Compound; Symmetry; System; Method; Result; expt.
ZrBeSi; P6_3/mmc; Be_Si^{×} defect, 24-atom simulation cell, with respect to the elemental phases; LDA; ΔEf 1.58 eV; -
HfZrTi6N8; P2/m; -; r²SCAN; "mean Zr–neighbor distance (6 nearest neighbors) 2.244 Å; mean Hf–neighbor distance (6 nearest neighbors) 2.212 Å"; -
Rh; -; (111) surface, 4.4 Å slab; PW91; DOS near EF (about ±0.2 eV) 1.979 states/eV per atom; -
InGa2P2As; Cm; (010) surface, 4.0 Å slab; PBEsol; surface energy γ 0.59 J m⁻²; -
GeSiO4; Cmmm; -; r²SCAN; calculated band gap 3.97 eV; -
wurtzite GaN; P63mc; (10-10) surface, 8.4 Å film; PBE+D3(BJ); E_vac − E_CBM 4.18 eV; electron affinity = 4.06 eV ((10-10) face, scanning tunnelling spectroscopy in vacuum)
PbCO3; -; (010) thin film, ≈8 Å thick, O → S substitution at the outermost O sites; PW91; E_vac − E_VBM 5.39 eV; -
Cs; -; (110) thin film, ≈8 Å thick, Cs → Rb substitution at the outermost Cs sites; PBEsol; DOS near EF (about ±0.2 eV) 1.157 states/eV per atom; -